Simulation summary

## BaBeSe₂ (#156)
LDA results
volume per atom: 27 A^3/atom

## Zn₂PI (#156)
TASK results
theoretical energy gap: 2.0 eV

## CaFeSi₂O₆ hedenbergite, -1.5% [001] uniaxial strain
PBEsol+U results
largest on-site spin moment: 3.678 μ_B

## Sr₂H₂ClBr (#99), P = 8 GPa
PBEsol results
relative change in volume ΔV/V_0: -13.55 %

## PtPdGe (#119)
LDA results
remark: doubtful: it includes the strain energy of another functional's geometry
enthalpy of formation: -0.4 eV atom⁻¹

## Sn₂VTe₃S₂Se (#156)
LDA results
volume per atom: 24 A^3/atom

## ordered Mo₀.₇₅W₀.₂₅Se₂ (#44)
GFN1-xTB (tight binding) results
m_e*: 1.07 m0

## Ti4C3N (R-3m), +0.75% biaxial strain in the (0001) plane
PBEsol results
density of states N(E) averaged over approximately E_F ± 0.2 eV: 0.200 states/eV per atom
strain energy: 2.121 meV atom⁻¹
average in-plane stress (tensile positive): 4.533 GPa

## TaNb₂VO₁₀ (#81)
MACE-MPA-0 (machine-learned potential) results
remark: doubtful
volume per atom: 15 A^3/atom

## GeTe (germanium telluride) (#216)
rVV10 results
volume per atom: 39 A^3/atom
experimental value: GeTe (Fm-3m): volume 27.27 Å³/atom (diffraction)

## Fe7Rh4Ni3 (Pm)
PBEsol results
density of states N(E) averaged over approximately E_F ± 0.4 eV: 1.152 states/eV per atom
spin polarization near E_F: 2.30 %
largest on-site spin moment: 2.561 μ_B

## galena (lead sulfide), (001)-plane biaxial strain: +2.25%, cell clamped out of plane
GW (G0W0 from PBE) results
theoretical smallest direct gap: 0.935 eV
experimental value: unstrained PbS (rocksalt, Fm-3m): smallest direct gap 0.41 eV (300 K)

## 2H-WS2 (P63/mmc)
HSE06@PBE results
theoretical smallest direct gap: 2.325 eV
experimental value: smallest direct gap 1.98 eV (300 K, A exciton transition energy, exciton binding not added)

## ZrVCN (#123)
PBEsol results
remark: doubtful
density of states N(E) averaged over approximately E_F ± 0.2 eV: 0.598 states/eV per atom
mean magnitude of the group velocity on the Fermi surface: 4.242 10⁵ m/s
polycrystalline shear modulus in the Voigt-Reuss-Hill approximation: 180.0 GPa
E_Hill: 443.4 GPa
elastic constant C11: 544.9 GPa
elastic constant C12: 219.1 GPa

## NiFe (P-6m2), -0.8% uniaxial strain along [1-100]
LDA results
net magnetization: 1.5 μ_B/atom
experimental value: unstrained Fe0.5Ni0.5 (alloy, Fm-3m): saturation moment per atom 1.65 μB (magnetisation)

## zinc-blende Si₀.₅Sn₀.₅
SCAN results
remark: doubtful: it includes the strain energy of another functional's geometry
ΔE (vs. R3̄m phase): -74.26 meV atom⁻¹